DFT results

When 1T-VSe2 is calculated with r2SCAN+D3(BJ), the atomic volume is 20.3 Å³/atom.
We ran r2SCAN on HfZr3SiN2 [C2] and found that its atomic volume is 16.3 Å³/atom.
When BeCdPb2As4 [I-42m] is calculated with r2SCAN, the atomic volume is 26.5 Å³/atom.
When YbBr2 [Pnnm] is calculated with HSE06, the atomic volume is 32.6 Å³/atom. Measurements on it find a volume of 33.46 Å³/atom (diffraction).
When Fe2Ir5Ni2 [C2/m] is calculated with r2SCAN (remark: not the ground state), the atomic volume is 13.2 Å³/atom.
When CsCl-type VMn is calculated with r2SCAN, the atomic volume is 11.7 Å³/atom. Experiment gives it a volume of 12.19 Å³/atom (diffraction).
When Fr4ZrTe4 [Fmm2] is calculated with HSE06, the atomic volume is 54.5 Å³/atom.
When GaIn5P3Sb3 [Pmm2] is calculated with PBEsol, the atomic volume is 28.8 Å³/atom.
When Co5Ga6 [Immm] is calculated with r2SCAN, the atomic volume is 12.3 Å³/atom.
When SrLiTeF [P4/nmm] is calculated with PET-MAD-S 1.6 (machine-learned potential), the atomic volume is 22.1 Å³/atom.
When La3GeS2 [Immm] is calculated with PBEsol, the atomic volume is 26.2 Å³/atom.
We ran r2SCAN on CdPbHg2Zn2S6 [P1] and found that its atomic volume is 22.0 Å³/atom.
When Zr4TiC5 [I4/mmm] is calculated with r2SCAN+SOC, the atomic volume is 12.6 Å³/atom.
We ran PET-OMat-S (machine-learned potential) on Pb5S2Se3 [Immm] and found that its atomic volume is 28.8 Å³/atom.
We ran optB86b-vdW on CaPbGeO4 [Fdd2] and found that its atomic volume is 15.1 Å³/atom.
We ran PET-OMAD-S (machine-learned potential) on Zr3Ta3Si2Ge [P-62m] and found that its atomic volume is 17.8 Å³/atom.
We ran MACE-MPA-0 (machine-learned potential) on CoAuIn [P3m1] and found that its atomic volume is 16.6 Å³/atom.
We ran PBEsol on alpha-Ti2O3 and found that its atomic volume is 10.2 Å³/atom. As measured, it has a volume of 10.53 Å³/atom (diffraction).
When K2NaLiTe2 [P-4m2] is calculated with HSE06, the atomic volume is 32.8 Å³/atom.
We ran GAM on AuAl8 [I4/mmm] and found that its atomic volume is 15.7 Å³/atom.
We ran PBEsol on CuSnSbSe3 [P21/m] and found that its atomic volume is 23.8 Å³/atom.
We ran PET-MAD-S 1.6 (machine-learned potential) on Pb4SSe2Te [P4/mmm] and found that its atomic volume is 30.4 Å³/atom.
When Pd3B2 [R-3c] is calculated with HSE06, the atomic volume is 11.9 Å³/atom.
We ran HSE06 on MgBePb2P4 [I-4] and found that its atomic volume is 23.2 Å³/atom.